formula & symmetry & case & observed & method & remark & result \\
\hline
KCsS$_3$ & Cmc2$_1$ & - & - & G₀W₀@r²SCAN & - & smallest direct energy gap from single-shot GW with r²SCAN orbitals and eigenvalues 3.59 eV; difference between the direct and fundamental band gaps (G0W0 from r2SCAN) 0.10 eV \\
V$_6$Ta$_2$Hf & I4$_1$/amd & - & - & DFT-PBE & - & volume 15.5 A^3/atom \\
CuRb$_3$C$_4$ & R$\bar{3}$m & start: r²SCAN & - & G₀W₀@r²SCAN & - & smallest direct energy gap from single-shot GW with r²SCAN orbitals and eigenvalues 4.72 eV; difference between the direct and fundamental band gaps (G0W0 from r2SCAN) 0.03 eV \\
Rb2LiLuSb2 & Ibam & - & - & DFT-HSE06 & - & calculated E$_{gap}$ 1.72 eV \\
Mn$_2$OCl$_2$ & Fdd2 & - & - & DFT-HSE06 & - & volume 18.5 A^3/atom \\
La2Ni3Th2O10 & I4/mmm & - & - & DFT-r2SCAN & - & calculated E$_{gap}$ 0.73 eV \\
stannite SnFeCu$_2$S$_4$ & - & - & volume = 19.91 Å³/atom (diffraction) & r²SCAN+rVV10 & - & volume 19.4 A^3/atom \\
FeZn$_3$Te$_4$ & P$\bar{4}$3m & - & - & DFT-PBE & - & formation energy per atom -0.27 eV per atom \\
(C4H7N)2(Br2) & C2/m & - & - & r²SCAN+D4 & - & volume 11.3 A^3/atom \\
FeRb$_2$I$_3$Br & P2 & - & - & r²SCAN+U & - & volume 52.7 A^3/atom \\
Fe$_3$Rb$_5$Cl$_{12}$ & Fmm2 & - & - & r²SCAN+U+rVV10 & - & calculated E$_g$^dir 1.30 eV \\
Ag$_2$Cs$_2$Te$_2$Cl & I4/mmm & - & - & DFT-r2SCAN & - & volume 34.0 A^3/atom \\
AlZr$_3$O & Pm$\bar{3}$m & - & - & DFT-r2SCAN & the magnetic order is undecided & magnetic moment per atom 0.15 μB per atom \\
AgNaP$_2$S$_6$ & P1 & - & - & DFT-HSE06 & - & formation energy per atom -0.43 eV per atom \\
Sr3Fe8Ge2As6 & Cmm2 & - & - & DFT-r2SCAN & - & magnetic moment per atom 0.00 μB per atom \\
Mn$_2$Th$_2$Ge$_2$C & P4$_2$/nmc & - & - & DFT-r2SCAN & - & magnetic moment per atom 0.00 μB per atom \\
ScCa$_2$Te$_3$ & P6$_3$/mcm & - & - & DFT-PBE & - & magnetic moment per atom 0.00 μB per atom \\
full-Heusler AlCrMn$_2$ & - & - & - & BEEF-vdW & - & magnetic moment per atom 0.26 μB per atom \\
Cd$_2$SiS$_4$ & I$\bar{4}$ & - & - & DFT-r2SCAN & - & volume 23.2 A^3/atom \\
Cs$_3$SbBr$_6$ & R$\bar{3}$ & - & - & DFT-HSE06 & - & calculated E$_{gap}$ 3.74 eV \\
Be$_2$BaN$_2$ & P4/mbm & - & - & r²SCAN+rVV10 & - & bulk modulus K 107 GPa \\
KNaBiAs & P21/c & - & - & r²SCAN+rVV10 & - & G-modulus 8.3 GPa; elastic modulus (E) 21.6 GPa \\
VCsOF$_3$ & P4bm & - & - & DFT-r2SCAN & - & mass per unit volume 4.36 g/cm^3; E$_{hull}$ (compound itself excluded from the hull) 34 meV/atom; cohesive energy per atom 4.87 eV per atom \\
MoCrSrO$_7$ & Aem2 & - & - & DFT-r2SCAN & - & G-modulus 14.2 GPa; elastic modulus (E) 35 GPa \\